rVV10 gives COS (carbonyl sulphide) [R3m] (under biaxial strain of +2% in the (101̄0) plane) a theoretical band gap of 4.4 eV.

r2SCAN+rVV10 gives C₃H₆CrN₂O₆ [P2₁/m] (at 2 GPa) (remark: without LO-TO splitting) a highest zone-center phonon of 3658 cm⁻¹.

HSE06 predicts that BiP [Pnma] (at 0.5 GPa) (remark: doubtful: it includes the strain energy of another functional's geometry) has an enthalpy relative to the C2/m structure of 77.74 meV/atom.

SevenNet-0 (machine-learned potential) gives Ir₂Ta [Pnma] a lowest optical phonon at the zone centre (negative if imaginary) of 44.32 cm⁻¹.

PET-OMat-S (machine-learned potential) gives AlS₄SrV [P4/nbm] a volume of 25 Å³ per atom.

mBEEF predicts that BeCN₂ [I4̄2d] (under biaxial strain of -0.75% in the (001) plane) has a hole mass (harmonic mean over directions) of 1.780 m_e, an energy relative to the unstrained cell of 0.759 meV/atom and a mean in-plane stress, positive in tension of -0.954 GPa.

r2SCAN+rVV10 gives MoSe₆V₂ [P6̄m2] (uniaxially strained by -1% along [112̄0]) a lattice constant a of 3.325 Å, a lattice constant c of 20.00 Å, a density of 5.862 g/cm³, a mean distance to the nearest neighbour of 2.499 Å, a shortest distance from Se to its first shell of neighbours of 2.485 Å and a longest distance from Se to its first shell of neighbours of 2.538 Å.

Hartree-Fock gives Ga3In3As4Sb2 [P3m1] a theoretical smallest direct gap of 4.616 eV.

HSE06 predicts that CdPb₂S₃ [I4/mmm] (under biaxial strain of +1% in the (110) plane) has a theoretical band gap of 0.9 eV.

r2SCAN gives Os4O5 [Cmcm] a density of states within about 0.4 eV of the Fermi level of 0.558 states/eV per atom.

WC gives CoAgSn2 [P-3m1] (on the lattice of CoCuSn2) a density of states within about 0.2 eV of the Fermi level of 0.556 states/eV per atom and a mean Fermi velocity of 6.241 10⁵ m/s.

PET-OMat-S (machine-learned potential) gives BaAg2GeS3Se [P21] (-2% biaxial strain in the (100) plane) an energy relative to the unstrained cell of 3.454 meV/atom and a mean in-plane stress, positive in tension of -1.091 GPa.

r2SCAN gives Ga₄Mn₃ [Immm] a magnetic moment of 1.3 μB per atom.

HSE06 gives AuNaO₄Sr₂ [P4/mmm] a density of 6.429 g/cm³, a mean distance to the nearest neighbour of 2.194 Å, a lattice constant a of 5.911 Å, a lattice constant c of 3.395 Å and a mean distance from the Na site to its 2 nearest neighbours of 2.183 Å.

PBEsol gives Al₃In₄Sb₇ [R3m] (under biaxial strain of -1.5% in the (0001) plane) an energy relative to the unstrained cell of 4.612 meV/atom and a mean in-plane stress, positive in tension of -1.550 GPa.

BEEF-vdW gives Al₄Ir₂Mn [R3̄m] a magnetic moment of 0.5 μB per atom.

BEEF-vdW predicts that Ru3CuZn4 [Cmcm] has a density of states within about 0.4 eV of the Fermi level of 0.999 states/eV per atom.

HSE06 gives Ca3PSb [Pmmn] an onset of strong absorption (10 per μm) of 2.261 eV, a reflectance at 589 nm of 31.90 %, a refractive index at 589 nm of 3.587, an extinction coefficient at 589 nm of 0.169, a refractive index at 193 nm of 1.448 and an extinction coefficient at 193 nm of 2.051.

PBEsol gives AlCoCu₃ [I4mm] a theoretical band gap of 0.0 eV.

HSE06 gives Ca4HfPtO8 [P2/m] (-3% biaxial strain in the (010) plane) a theoretical smallest direct gap of 2.963 eV and a median energy of the optical transitions of 10.28 eV.

r2SCAN gives Al₂GaNi₄Y [R3̄m] a volume of 14 Å³ per atom.

HSE06 gives WO₃ (tungstia) [P4̄2₁m] (under biaxial strain of +0.5% in the (110) plane) a volume of 14 Å³ per atom. In experiments on unstrained WO3 (P21/c), the volume is 13.22 Å³/atom (diffraction).

LDA gives NiCuAl [Imma] (at 3 GPa) a volume of 12 Å³ per atom.

PBEsol predicts that BiO₆PSr [P312] has an electron effective mass of 0.45 electron masses.